Calculated properties

At the PET-OMat-S (machine-learned potential) level, cubic hafnia (under 3 GPa pressure) shows a V/N of 11 Å³/atom. Experimentally, HfO2 (Fm-3m) at ambient pressure has a volume of 11.15 Å³/atom (diffraction).
According to PBE+D3(BJ), CdI2-type hafnium diselenide (+1.6% isotropic strain within the (0001) plane) has a strain energy Es of 5.176 meV atom⁻¹ and an average in-plane stress (tensile positive) of 2.134 GPa.
At the GFN1-xTB (tight binding) level, GeSi3 (P-4m2) (-3% biaxial strain in the (100) plane) shows a strain energy Es of 20.73 meV atom⁻¹ and an average in-plane stress (tensile positive) of -4.850 GPa.
At the MACE-MPA-0 (machine-learned potential) level, TiMo2SnS8 (C2/m) shows a lowest zone-centre optic mode frequency (negative when imaginary) of -154.1 cm-1.
According to GGA-PBEsol, Ta2N (ditantalum nitride) (P-3m1) has a lattice parameter a of 3.079 Å, a c lattice constant of 4.819 Å, a D_calc of 15.77 g cm⁻³ and an average nearest-neighbour interatomic distance of 2.157 Å. As measured, Ta2N (P-3m1) has a = 3.048, c = 4.918 Å (Mo2C type, pseudohexagonal). As measured, Ta2N (hexagonal) has a density of 15.8 g/cm³.
According to GGA-PBEsol, the barium copper molybdenum selenide Ba2CuMoSe6 (I4/m) has a D_calc of 5.939 g cm⁻³, an average nearest-neighbour interatomic distance of 2.641 Å, a lattice parameter a of 6.440 Å, a c lattice constant of 12.24 Å and a ⟨dNN⟩ (Mo site, 6-fold coordination) of 2.562 Å.
According to PBE0@PBE, ordered Si0.375Ge0.625 (P-43m) (-1% isotropic strain within the (001) plane) has a calculated Eg (direct) of 1.594 eV.
At the HSE06@PBE level, Pb2ZrSnO6 (P4/mmm) (at 8 GPa) shows a calculated band gap Eg of 3.6 eV.
According to rVV10, Hf2CH (R-3m) has a V/N of 12 Å³/atom.
According to GGA-PBEsol, InGaAlP3 (P3m1) (+3% biaxial strain in the (0001) plane) (remark: without LO-TO splitting) has a highest Γ-point phonon frequency of 423 cm-1.
According to PET-OMat-S (machine-learned potential), KBr (potassium bromide) (F-43m) has an energy relative to the rock-salt phase of 93.96 meV atom⁻¹.
At the r²SCAN level, the strontium lead titanium oxide SrPbTi2O6 (Amm2) shows a lattice parameter a of 7.812 Å, a lattice constant b of 5.572 Å, a c lattice constant of 5.635 Å and a D_calc of 6.587 g cm⁻³.
At the r²SCAN level, the hafnium phosphide Hf2P (P-62m) (+1.5% isotropic strain within the (0001) plane) shows a lattice parameter a of 7.161 Å, a c lattice constant of 3.649 Å, a D_calc of 11.93 g cm⁻³, an average nearest-neighbour interatomic distance of 2.694 Å, a minimum distance from P to its nearest neighbors of 2.579 Å and a largest P–ligand distance in the first coordination shell of 2.931 Å.
According to vdW-DF-cx, ordered Mg0.8Zn0.2O (R-3m) (under biaxial strain of +3% in the (10-10) plane, other dimensions fixed) has a calculated Eg (direct) of 2.844 eV.
According to GGA-PBE, Al4PAs3 (Amm2) (-0.8% biaxial strain in the (001) plane) has a V/N of 23 Å³/atom.
At the GGA-PBE level, CuPt-ordered InGaAs2 (R3m) (+1% biaxial strain in the (0001) plane) (remark: without LO-TO splitting) shows a highest Γ-point phonon frequency of 232 cm-1.